Computed values

SG4 run on BeHg3S2Te2 (space group R3m) finished: compression modulus = 52 GPa
DFT-r2SCAN run on Cu3Ni2Pt (space group Amm2), +2.25% shear strain between [001] and [100] finished: DOS within ~0.2 eV of EF = 0.655 states/eV per atom, strain energy per atom = 0.739 meV atom⁻¹, shearing stress = 0.872 GPa
DFT-HSE06 run on Co6NiRh3Ru4 (space group Pm) finished: DOS within ~0.4 eV of EF = 0.530 states/eV per atom, degree of spin polarisation around EF = -11.41 %, largest atomic spin magnetic moment = 2.307 μB
DFT-HSE06 run on In5GaAlP7 (space group R3m), +2.4% biaxial strain in the (0001) plane finished: calculated smallest direct gap = 1.218 eV
DFT-PBEsol run on HfO9Sc2Sr3 (space group P-3m1) finished: ΔHf = -3.07 eV per atom
PET-MAD-S 1.6 (machine-learned potential) run on Cd4PbS5 (space group R3m) finished: mean atomic volume = 27.1 Å³/atom
SevenNet-0 (machine-learned potential) run on Co2NbRu (space group I4/mmm) (remark: doubtful: it relaxed to a cell whose proportions differ from the given one's by over 8%) finished: compression modulus = 221 GPa
DFT-HSE06 run on AgAlO4Si (space group I-4), on the lattice of AgAlGeO4 finished: calculated VBM–CBM gap = 3.16 eV
DFT-PBEsol run on KMnVF6 (space group P312), -3% biaxial strain in the (0001) plane, other dimensions held (remark: doubtful: the gap is so narrow that the bands may be crossed or inverted) finished: calculated VBM–CBM gap = 0.02 eV
DFT-HSE06 run on Co2Cu7 (space group P-31m) finished: DOS within ~0.2 eV of EF = 0.267 states/eV per atom, degree of spin polarisation around EF = -14.76 %, largest atomic spin magnetic moment = 1.978 μB
PET-OMAD-S (machine-learned potential) run on Sn2Cd2SeTe3 (space group Cmmm) finished: ΔHf = -0.32 eV per atom
WC run on Mo4ScW (space group C2/m) finished: DOS within ~0.2 eV of EF = 0.666 states/eV per atom
PBEsol+DMFT run on Fe7N2Tl (space group P4/mmm) finished: maximum long-time d-shell magnetic moment in the paramagnetic phase = 2.521 μB, largest instantaneous d-shell magnetic moment = 2.777 μB
DFT (LDA) run on CNb (space group P63/mmc) (remark: doubtful: it includes the strain energy of another functional's geometry) finished: ΔHf = -0.61 eV per atom; vs experiment: CNb (Fm-3m): formation enthalpy = -140.7 kJ/mol (298 K)
DFT (LDA) run on Ge3Se4 (space group C2/m) finished: DOS within ~0.2 eV of EF = 0.369 states/eV per atom
SevenNet-0 (machine-learned potential) run on AsCo3 (space group Pm-3n) finished: lowest zone-centre optic mode frequency (negative when imaginary) = -94.62 1/cm
DFT-r2SCAN run on Cl6Cu2Mg (space group C2/m) finished: largest atomic spin magnetic moment = 0.602 μB
DFT-r2SCAN run on FeMn7 (space group I4/mmm) (remark: doubtful: it includes the strain energy of another functional's geometry) finished: ΔHf = 0.24 eV per atom
DFT-PBEsol run on Ni5CuSb2 (space group R3m), R3m order with 25% unlike pairs finished: calculated VBM–CBM gap = 0.00 eV
rVV10 run on C16H20Te2 (space group P-1) (remark: without LO-TO splitting) finished: highest Γ-point phonon frequency = 3127 1/cm
PBEsol+DMFT run on CoIn3Pt2 (space group P-3m1) finished: calculated VBM–CBM gap = 0.00 eV
optB88-vdW run on IrV2 (space group Fd-3m), on the lattice of Cr2Ir finished: DOS within ~0.2 eV of EF = 0.441 states/eV per atom
r2SCAN+D3(BJ) run on MoReS4 (space group P21/m), at 2 GPa finished: length of lattice vector a = 5.664 Å, lattice constant b = 3.149 Å, c lattice constant = 11.83 Å, density ρ = 6.508 g/cm³, mean nearest-neighbor separation = 2.376 Å, shortest S–neighbor distance in the first coordination shell = 2.330 Å
DFT-r2SCAN run on AlGa3N4 (space group P3m1), -1.6% uniaxial strain along [0001] finished: mean atomic volume = 11.1 Å³/atom
DFT-r2SCAN run on Al2MgPd5 (space group I4/mmm) finished: DOS within ~0.2 eV of EF = 0.315 states/eV per atom, Voigt–Reuss–Hill shear modulus = 55.81 GPa, Young's modulus E in the Hill approximation = 148.8 GPa, elastic constant C11 = 213.3 GPa, elastic constant C12 = 107.2 GPa, elastic constant C13 = 130.0 GPa
DFT-r2SCAN run on Ag3Ba3CaPd3Sr2 (space group C2), +2% biaxial strain in the (100) plane finished: DOS within ~0.4 eV of EF = 0.486 states/eV per atom, strain energy per atom = 4.481 meV atom⁻¹, average in-plane stress (tensile positive) = 1.114 GPa
sX-LDA run on Hg3Pb3S2Te4 (space group P3m1), on the lattice of Cd3Hg3S2Te4 finished: calculated VBM–CBM gap = 0.00 eV
DFT-PBEsol run on CdO6TeTi (space group P-31c) finished: mh* (harmonic average over directions) = 1.658 m_e
GFN1-xTB (tight binding) run on Bi4Se3 (space group R-3m) finished: mean atomic volume = 27.4 Å³/atom; vs experiment: volume = 30.08 Å³/atom (diffraction)
r2SCAN+SOC run on Np (space group P4/nmm), +2.4% biaxial strain in the (001) plane finished: mean atomic volume = 18.7 Å³/atom; vs experiment: unstrained Np (Pnma): volume = 19.22 Å³/atom (diffraction)
DFT-PBEsol run on Co2InZr (space group Fm-3m) finished: Debye temperature derived from elastic moduli = 398.3 K
HSE06+D3 run on HfPtSe6Sn (space group R3) finished: length of lattice vector a = 6.447 Å, c lattice constant = 18.89 Å, density ρ = 7.081 g/cm³, mean nearest-neighbor separation = 2.554 Å, shortest Pt–neighbor distance in the first coordination shell = 2.517 Å, maximum first-shell bond length around platinum = 2.518 Å